{"compound": "ZrLi", "space_group": "Pm-3m", "method": "DFT (PBEsol)", "volume [Å³ per atom]": 18.3}
{"compound": "NbW2CN2", "space_group": "P-6m2", "system": "+1.2% uniaxial strain along [0001]", "method": "DFT (PBEsol)", "density of states within about 0.2 eV of the Fermi level [states/eV per atom]": 0.298}
{"compound": "Zr4CN3", "space_group": "R-3m", "system": "under biaxial strain of +0.75% in the (10-10) plane", "method": "DFT (PBEsol)", "volume [Å³ per atom]": 12.2}
{"compound": "SnC6", "space_group": "P6/mmm", "method": "DFT (PBEsol)", "remark": "doubtful: it relaxed to a cell whose proportions differ from the given one's by over 8%", "formation energy [eV per atom]": 0.25}
{"compound": "In4GaAs2Bi3", "space_group": "I-4m2", "method": "DFT (PBE)", "remark": "doubtful: differences from other cells or methods may come from unequal k-meshes, smearings or other settings; without LO-TO splitting", "highest zone-center phonon [cm⁻¹]": 193}
{"compound": "Rh6PbGe", "space_group": "P-6m2", "system": "under biaxial strain of +2.4% in the (0001) plane", "method": "SevenNet-0 (machine-learned potential)", "energy relative to the unstrained cell [meV/atom]": 10.03, "mean in-plane stress, positive in tension [GPa]": 3.995}
{"compound": "rock-salt HfC", "space_group": "Fm-3m", "method": "DFT (PBEsol)", "lattice constant a [Å]": 4.605, "density [g/cm³]": 12.96, "mean distance to the nearest neighbour [Å]": 2.303, "shortest distance from C to its first shell of neighbours [Å]": 2.303, "longest distance from C to its first shell of neighbours [Å]": 2.303, "experimental value": "a = 4.64 Å (powder, X-ray diffraction), density 12.2 g/cm³ (ceramic, listed as bulk density)"}
{"compound": "HfGeSiSe6", "space_group": "P2", "method": "DFT (PBE)", "hole mass (harmonic mean over directions) [m_e]": 1.030}
{"compound": "CSi2", "space_group": "Imm2", "method": "DFT (PBE)", "volume [Å³ per atom]": 13.1}
{"compound": "Ba2Mn2As2O", "space_group": "P63/mmc", "method": "PET-OMat-S (machine-learned potential)", "remark": "not the ground state", "shear modulus (Hill average) [GPa]": 24.01, "Young's modulus (Hill average) [GPa]": 62.02, "elastic constant C11 [GPa]": 82.51, "elastic constant C12 [GPa]": 49.39, "elastic constant C13 [GPa]": 28.32, "elastic constant C33 [GPa]": 74.14}
{"compound": "TaWMo2N2", "space_group": "P21/m", "system": "uniaxial [100] strain of +3%, laterally clamped", "method": "rev-vdW-DF2", "density of states within about 0.4 eV of the Fermi level [states/eV per atom]": 0.338}
{"compound": "Ni3Fe", "space_group": "Pmmn", "system": "+1.5% shear strain between [100] and [001]", "method": "DFT (PBEsol)", "mean distance to the nearest neighbour [Å]": 2.440, "shortest distance from Fe to its first shell of neighbours [Å]": 2.444, "longest distance from Fe to its first shell of neighbours [Å]": 2.483}
{"compound": "HfTiC2", "space_group": "Pmmn", "system": "under biaxial strain of +1.5% in the (010) plane", "method": "DFT (PBE)", "longest distance from C to its first shell of neighbours [Å]": 2.348, "strain normal to the (010) plane [%]": -0.662}
{"compound": "YInGa2O6", "space_group": "R3", "system": "+3% biaxial strain parallel to (10-10), zero out-of-plane strain", "method": "DFT (PBE)", "computed band gap [eV]": 1.77}
{"compound": "Ga4P2AsSb", "space_group": "Pmm2", "method": "GFN1-xTB (tight binding)", "shear modulus (Hill average) [GPa]": 31.53, "Young's modulus (Hill average) [GPa]": 81.02, "Poisson's ratio (Hill average)": 0.285, "Vickers hardness (empirical estimate) [GPa]": 4.761, "longitudinal speed of sound in a polycrystal [km/s]": 4.777, "transverse speed of sound in a polycrystal [km/s]": 2.620}
{"compound": "δ-WN", "space_group": "P-6m2", "system": "under biaxial strain of +2% in the (0001) plane", "method": "DFT (PBEsol)", "volume [Å³ per atom]": 10.4, "experimental value": "unstrained WN (P-6m2): volume 10.23 Å³/atom (diffraction)"}
{"compound": "Co2RuO4", "space_group": "Imma", "system": "uniaxially strained by +1% along [010]", "method": "DFT (PBE)", "density of states within about 0.4 eV of the Fermi level [states/eV per atom]": 0.551, "spin polarisation near the Fermi level [%]": -13.13, "largest spin moment on one atom [μB]": 2.149, "energy relative to the unstrained cell [meV/atom]": 0.633, "uniaxial stress, positive in tension [GPa]": 2.002}
{"compound": "Mn2ZnO4", "space_group": "I41/a", "method": "DFT (PBEsol)", "remark": "not the ground state", "largest spin moment on one atom [μB]": 3.163}
{"compound": "Cs2Zn3ZrF12", "space_group": "R-3m", "system": "under biaxial strain of +3.6% in the (0001) plane", "method": "DFT (PBE)", "energy relative to the unstrained cell [meV/atom]": 12.22, "mean in-plane stress, positive in tension [GPa]": 2.906}
{"compound": "SiGe", "space_group": "I-4m2", "method": "Tersoff (force field)", "volume [Å³ per atom]": 21.3}
{"compound": "Pr12Mn5Bi", "space_group": "Immm", "method": "DFT (PBE)", "volume [Å³ per atom]": 29.2}
{"compound": "cubic NaMn7O12", "method": "PBE+U", "magnetic moment [μB per atom]": 1.30}
{"compound": "PbSi7C8", "space_group": "P3m1", "system": "under an applied pressure of 4 GPa", "method": "MACE-MPA-0+D3(BJ) (machine-learned potential)", "volume [Å³ per atom]": 11.1}
{"compound": "4H-SiC", "space_group": "P63mc", "system": "-3% biaxial strain in the (0001) plane", "method": "DFT (PBE)", "computed smallest direct gap [eV]": 3.254, "experimental value": "unstrained SiC (3C, F-43m): smallest direct gap 5.8 eV (X5v-X1c critical point transition, assigned with band calculation, reflectivity)"}